{"formula": "GaInS2", "sg": "P-6m2", "case": "+4.5% biaxial strain parallel to (0001)", "xc": "optB88-vdW", "volume [Å³/atom]": 26.2}
{"formula": "TiSnPb2O6", "sg": "R3m", "xc": "GGA-PBEsol", "volume [Å³/atom]": 13.0}
{"formula": "bismoclite (BiOCl)", "xc": "PET-MAD-S 1.6+D3(BJ) (machine-learned potential)", "volume [Å³/atom]": 18.5, "measured": "volume = 18.52 Å³/atom (diffraction)"}
{"formula": "costibite CoSbS", "sg": "Pmn2_1", "xc": "r2SCAN meta-GGA", "volume [Å³/atom]": 17.0, "measured": "volume = 17.15 Å³/atom (diffraction)"}
{"formula": "Ti2NbN3", "sg": "Immm", "case": "+0.75% biaxial strain in the (001) plane", "xc": "SevenNet-l3i5 (machine-learned potential)", "volume [Å³/atom]": 10.1}
{"formula": "Ni3Si", "sg": "Pm-3m", "case": "+2% biaxial strain in the (001) plane", "xc": "GGA-PBEsol", "volume [Å³/atom]": 10.6}
{"formula": "ZrHf", "sg": "Cmmm", "case": "under 4.5 GPa pressure", "xc": "r2SCAN+rVV10", "volume [Å³/atom]": 21.4}
{"formula": "AlGa5P6", "sg": "Pm", "case": "+3% biaxial strain parallel to (001)", "xc": "GGA-PBEsol", "volume [Å³/atom]": 21.1}
{"formula": "Ga3P2As", "sg": "P3m1", "case": "-0.8% biaxial strain in the (0001) plane", "xc": "GGA-PBEsol", "volume [Å³/atom]": 20.7}
{"formula": "Sn2ZnMgO6", "sg": "R3", "case": "+3% biaxial strain parallel to (11-20)", "xc": "SevenNet-0 (machine-learned potential)", "volume [Å³/atom]": 12.2}
{"formula": "TaZrSiGe", "sg": "Pmm2", "case": "under 4 GPa pressure", "xc": "GGA-PBE", "volume [Å³/atom]": 17.0}
{"formula": "ZrGeO4", "sg": "P21212", "xc": "rigid-ion Morse (force field)", "volume [Å³/atom]": 11.0, "measured": "ZrGeO4 (I41/a): volume = 10.41 Å³/atom (diffraction)"}
{"formula": "PbScPBr2", "sg": "P-6m2", "case": "under 3 GPa pressure", "xc": "DFT-LDA", "volume [Å³/atom]": 30.1}
{"formula": "VTiO4", "sg": "I-4m2", "case": "+3.6% biaxial strain parallel to (001)", "xc": "DFT-LDA", "volume [Å³/atom]": 10.8}
{"formula": "Hg3Pd7Ba2O14", "sg": "C2/m", "xc": "GGA-PBE", "volume [Å³/atom]": 14.6, "measured": "volume = 13.79 Å³/atom (diffraction)"}
{"formula": "AgLi3", "sg": "Fm-3m", "xc": "SevenNet-l3i5 (machine-learned potential)", "volume [Å³/atom]": 17.0}
{"formula": "rhombohedral perovskite NbKO3", "xc": "DFT-LDA", "volume [Å³/atom]": 12.4, "measured": "NbKO3 (P4mm): volume = 12.98 Å³/atom (diffraction)"}
{"formula": "AgCu2Ge", "sg": "F-43m", "case": "at 6 GPa", "xc": "MACE-MPA-0 (machine-learned potential)", "volume [Å³/atom]": 14.1}
{"formula": "MoVTiC2", "sg": "R3m", "xc": "PET-OMAD-S (machine-learned potential)", "volume [Å³/atom]": 10.9}
{"formula": "InZn", "sg": "Pm-3m", "xc": "GGA-PBEsol", "volume [Å³/atom]": 20.3}
{"formula": "Zn2Hg3Mg3S8", "sg": "C2/m", "xc": "r2SCAN meta-GGA", "volume [Å³/atom]": 20.7}
{"formula": "Nb4CN3", "sg": "Pmm2", "xc": "TPSS", "volume [Å³/atom]": 10.8}
{"formula": "CdAu3", "sg": "Pm-3m", "xc": "vdW-DF-C09", "volume [Å³/atom]": 17.8, "measured": "CdAu3 (P4/mmm): volume = 17.46 Å³/atom (diffraction)"}
{"formula": "VS2", "sg": "P6_3/mmc", "xc": "PBE+D3(BJ)", "volume [Å³/atom]": 15.9}